Computed values

HfCo₂Si (P4/mmm) by GGA-PBEsol => atomic volume 12.5 Å³ per atom
SrCaNCl (R3m) by r2SCAN+rVV10 => atomic volume 20.6 Å³ per atom
WGeSi (Cmmm) by PET-OMat-S (machine-learned potential) => atomic volume 14.5 Å³ per atom
delta2-MoN by GGA-PBE => atomic volume 10.1 Å³ per atom [lab value: MoN (P63mc): volume 10.01 Å³/atom (diffraction)]
PbSnSeTe (R3m) by GGA-PBE => atomic volume 31.6 Å³ per atom
In4Sb3As (Cm) by LDA => atomic volume 32.2 Å³ per atom
ordered Zn₀.₅Hg₀.₅S (Pmn2₁) by GGA-PBEsol => atomic volume 22.1 Å³ per atom
zincblende Si₀.₅Ge₀.₅, 1/1 SL by LDA => atomic volume 20.8 Å³ per atom
ZrWGe₂Si₂ (Amm2) by r²SCAN => atomic volume 15.6 Å³ per atom
Ta₃Ti₃BSi₂ (P-62m), 1/1 SL by PET-OMAD-S (machine-learned potential) => atomic volume 14.8 Å³ per atom
ordered ZnS₀.₅Se₀.₅ (P-4m2) by SevenNet-l3i5 (machine-learned potential) => atomic volume 21.9 Å³ per atom
CeLaTa₂S₂ (P4mm) by GGA-PBE => atomic volume 24.1 Å³ per atom
Mg2AuAgZnCd (P-6m2), 1 + 1 superlattice by GGA-PBE => atomic volume 18.9 Å³ per atom
TaNbC2 (P-6m2) by SevenNet-l3i5 (machine-learned potential) => atomic volume 11.7 Å³ per atom
YAlGe (Cmcm) by LDA => atomic volume 19.2 Å³ per atom [lab value: volume 20.31 Å³/atom (diffraction)]
BaSrCa₂N₂Cl₂ (R3m), 2/2 SL by GGA-PBE => atomic volume 22.3 Å³ per atom